crystal & symmetry & system & theory & remark & result & lab value \\
\hline
Zr4S2Se5Te & P3m1 & O substituting for S (site 1 of 2), 1 in 6 & r²SCAN+D3(BJ) & - & substitution energy -1.98 eV & - \\
Sc3As2Te & P63/mmc & P substituting for Te, 1 in 8 & r²SCAN+SOC & doubtful: it includes the strain energy of another functional's geometry & substitution energy -0.01 eV & - \\
(110)-oriented Rh2Pt3 surface & I4/mmm & 5.8 Å film & GGA-PBEsol & - & surface energy 2.45 J/m2 & - \\
NbSi4C5 & P3m1 & - & TPSS & - & density of states within about 0.4 eV of the Fermi level 0.234 states/eV per atom & - \\
Mn4Co6SiGe & Amm2 & - & SevenNet-l3i5 (machine-learned potential) & - & volume 11.5 Å³/atom & - \\
CoAuCuSn3 & P-3m1 & (10-10) surface, 3.5 Å film & PBEsol+DMFT & - & largest lasting moment of a d shell in the paramagnet 1.138 μB; largest instantaneous moment of a d shell 1.563 μB; mass enhancement of the quasiparticles 3.511 & - \\
(010)-oriented AgCdInSe3 surface & Cm & 8.5 Å film & HSE12s & - & calculated band gap 2.07 eV & - \\
UV2 & Fd-3m & lanthanum-for-uranium substitution (La_U), 1 in 8 & r²SCAN+rVV10 & - & density of states within about 0.4 eV of the Fermi level 1.617 states/eV per atom & - \\
Pt5Se6Te4 & P-1 & neutral antisite platinum on the tellurium sublattice (Pt_Te) (site 1 of 2), 30-atom cell, from the pure elements & optB88-vdW & doubtful: it includes the strain energy of another functional's geometry & formation energy 0.84 eV & - \\
AlB2-type YB2 & - & tungsten-for-yttrium substitution (W_Y), 1 in 18 & GGA-PBEsol & - & density of states within about 0.4 eV of the Fermi level 0.311 states/eV per atom & - \\
MoO3 & P1 & neutral molybdenum-site vacancy (V_Mo) (site 2 of 4), 32-atom cell & HSE06 hybrid DFT & - & calculated widest gap near the Fermi level 1.413 eV; calculated gap between filled and empty levels 1.402 eV & undoped MoO3 (orthorhombic alpha-MoO3, Pnma): band gap = 3.2 eV \\
Hg2ZnSeTe2 & P3m1 & neutral antisite selenium on the mercury sublattice (Se_Hg) (next to 4 Te), 24-atom cell & GGA-PBEsol & - & net spin moment of the cell 1.969 μB; largest spin moment on one atom 0.520 μB & - \\